| Crystal | Space group | Case | Method | Remark | Result | experiment |
|---|---|---|---|---|---|---|
| cubic Mn | Fm-3m, no. 225 | under 10 GPa | PBEsol+DMFT | - | largest lasting moment of a d shell in the paramagnet 0.433 μB; largest instantaneous moment of a d shell 2.040 μB; mass enhancement of the quasiparticles 1.599 | - |
| cubic ZnTiCl6 | Fm-3m, no. 225 | - | DFT-r2SCAN | doubtful | mean electron effective mass 2.24 electron masses | - |
| orthorhombic Cs3RbOBr2 | Immm, no. 71 | - | AM05 | - | formation energy -1.72 eV per atom | - |
| monoclinic Mo4SSe3Te4 | Cm, no. 8 | under 4 GPa | r²SCAN+rVV10 | - | longest distance from S to its first shell of neighbours 2.420 Å; change in volume -7.451 % | - |
| orthorhombic Cr3Fe | Cmcm, no. 63 | (001) biaxial strain, ε∥ = -2.4%, ε⊥ = 0 | DFT-r2SCAN | doubtful | mean distance to the nearest neighbour 2.379 Å; shortest distance from Fe to its first shell of neighbours 2.378 Å; longest distance from Fe to its first shell of neighbours 2.806 Å | - |
| monoclinic VO2 | C2/m, no. 12 | - | DFT-PBEsol | - | bulk modulus 159 GPa | VO2 (monoclinic M1, P21/c): bulk modulus 194 GPa (single crystal, 300 K, single-crystal XRD equation of state) |
| monoclinic MgCd3Zn6S10 | Pm, no. 6 | - | DFT-r2SCAN | - | volume 21.5 Å³ per atom | - |
| orthorhombic Hf2TaPdSi4 | Pmm2, no. 25 | - | r²SCAN-L | doubtful: it includes the strain energy of another functional's geometry | formation energy -0.24 eV per atom | - |
| tetragonal TaMoCo5Cu | P4/mmm, no. 123 | - | PBEsol+DMFT | - | largest lasting moment of a d shell in the paramagnet 0.253 μB; largest instantaneous moment of a d shell 1.764 μB; mass enhancement of the quasiparticles 1.486 | - |
| orthorhombic Li2InNiF8 | Cmmm, no. 65 | under 6 GPa | DFT-HSE06 | - | net magnetic moment 0.08 μB per atom | - |
| orthorhombic CdZn3S2Se2 | Pmm2, no. 25 | - | Stillinger-Weber (force field) | without LO-TO splitting | highest zone-center phonon frequency 448 cm⁻¹ | - |
| cubic Tl2CaPbBr6 | Fm-3m, no. 225 | - | PET-OMAD-S (machine-learned potential) | - | volume 37.0 Å³ per atom | - |
| Ag | - | -0.75% equibiaxial strain in (111) | MS-PBEl | doubtful: the k-mesh, or the interpolation on it, may be too coarse | volume 17.0 Å³ per atom | unstrained Ag (Fm-3m): volume 16.87 Å³/atom (diffraction) |
| orthorhombic C6H10N2O4 | Ibam, no. 72 | under 6 GPa | HSE06+D3 | - | calculated smallest direct gap 2.361 eV | - |
| tetragonal ordered Sn0.1Ge0.3Si0.6 | I-4m2, no. 119 | - | DFT-r2SCAN | - | hole mass (harmonic mean over directions) 0.167 m_e | - |
| CaPdO3 | P63/mmc | - | SevenNet-0 (machine-learned potential) | - | formation energy -1.24 eV per atom | - |
| monoclinic CuAg5As2S8 | C2, no. 5 | under 2 GPa | DFT-HSE06 | - | calculated band gap 1.68 eV | - |
| Li2CuIn | F-43m | - | DFT (LDA) | - | lowest optical phonon at the zone centre (negative if imaginary) 159.6 cm⁻¹ | - |
| orthorhombic KU2Se6 | Immm, no. 71 | - | DFT (LDA) | doubtful: it includes the strain energy of another functional's geometry | formation energy -0.99 eV per atom | - |
| Pb3SnHgTe5 | R3m | - | DFT-PBEsol | - | calculated band gap 0.00 eV | - |
| AgYS2 | Amm2 | - | DFT-PBEsol | doubtful | hole mass (harmonic mean over directions) 1.398 m_e | - |
| TaNi3 | Pmmn | -1.5% biaxial strain in the (001) plane | DFT-PBEsol | - | volume 11.7 Å³ per atom | unstrained TaNi3 (Pmmn): volume 12.22 Å³/atom (diffraction) |
| trigonal TlNiScF6 | P312, no. 149 | - | optB88-vdW | - | calculated band gap 1.67 eV | - |
| hexagonal Mo2Co3Ni3 | P-6m2, no. 187 | - | PET-OMat-S (machine-learned potential) | without LO-TO splitting | highest zone-center phonon frequency 269 cm⁻¹ | - |